According to B3LYP, hexavanadium tridecaoxide (space group #12) has a μ_spin(V) of 0.81 μB and a μ_spin(O) of 0.20 μB.
According to AM05, BaV6O11 (space group #194) has a μ_spin(V) of 1.09 μB.
At the DFT (PBEsol) level, vanadium(III) chloride (space group #148) shows a μ_spin(V) of 1.66 μB.
At the DFT-LDA level, MoPt2-type VPt2 (space group #71) shows a μ_spin(V) of 0.00 μB.
At the r2SCANh level, Ru2VGe (space group Fm-3m) shows a μ_spin(V) of 1.07 μB.
At the r2SCANh level, VAu2 (space group Cmcm) shows a μ_spin(V) of 2.35 μB.
When VOCl (Pmmn) is measured, the ordered moment is 1.3 μB (for V, roughly, at 2 K, by neutron diffraction, on a powder). At the r2SCANh level, VOCl (space group Pmmn) shows a μ_spin(V) of 1.51 μB.
At the LAK level, V2CAs MAX phase shows a μ_spin(V) of 0.00 μB.
At the revTPSS level, cubic vanadium mononitride shows a μ_spin(V) of 0.54 μB.
At the LAK level, CdI2-type vanadium dichloride shows a μ_spin(V) of 2.50 μB.
At the rev-vdW-DF2 level, A15 trivanadium silicide (space group #223) shows a μ_spin(V) of 0.00 μB.
According to hybrid DFT (HSE06), Pb2(VO)3(SeO3)5 (space group #62) has a μ_spin(V) of 0.71 μB.
At the r2SCAN+D4 level, lacunar spinel GaV4Se8 (space group #216) shows a μ_spin(V) of 1.27 μB.
At the revTPSS level, orthorhombic VIr shows a μ_spin(V) of 0.00 μB.
According to hybrid DFT (HSE06), MgCu2-type ZrV2 has a μ_spin(V) of 1.82 μB.
At the r2SCAN+D4 level, AlV4S8 (space group F-43m) shows a μ_spin(V) of 1.15 μB.
At the optB88-vdW level, Magnéli phase V5O9 (space group P-1) shows a μ_spin(V) of 1.22 μB.
At the optB88-vdW level, A15 vanadium-gallium (space group #223) shows a μ_spin(V) of 0.00 μB.
According to HSE06+D3, cubic Laves phase HfV2 has a μ_spin(V) of 1.57 μB.
According to PBE+D3, Rh2VSn (space group #139) has a μ_spin(V) of 1.06 μB.
According to HSEsol, KV4O10 (space group #63) has a μ_spin(V) of 0.37 μB.
At the vdW-DF-cx level, body-centered cubic vanadium shows a μ_spin(V) of 0.00 μB.
According to r2SCANh, NaV2O5 (space group Pmmn) has a μ_spin(V) of 0.38 μB.
At the revTPSS level, calcite-type vanadium borate shows a μ_spin(V) of 1.56 μB.
Experiment gives GaV4S8 (rhombohedral lacunar spinel, R3m) an ordered moment of 0.22 μB (for V, 1.5 K, powder neutron diffraction). According to DFT (PBE), lacunar spinel GaV4S8 (space group #216) has a μ_spin(V) of 1.06 μB.
At the SCAN level, 1T-vanadium diselenide shows a μ_spin(V) of 1.27 μB.
According to hybrid DFT (HSE06), tetravanadium heptoxide (space group #2) has a μ_spin(V) of 1.48 μB.
According to BLYP, NaV2O4 (space group #15) has a μ_spin(V) of 1.16 μB.
At the vdW-DF2 level, A15 V3Ge (space group #223) shows a μ_spin(V) of 0.00 μB.
At the r2SCAN-L level, C40 VSi2 (space group P6422) shows a μ_spin(V) of 0.00 μB.
At the r2SCAN0 level, Sr2(VO)3(SeO3)5 (space group #62) shows a μ_spin(V) of 0.73 μB.
At the DFT (PBE) level, tetragonal pentavanadium trisilicide shows a μ_spin(V) of 0.00 μB.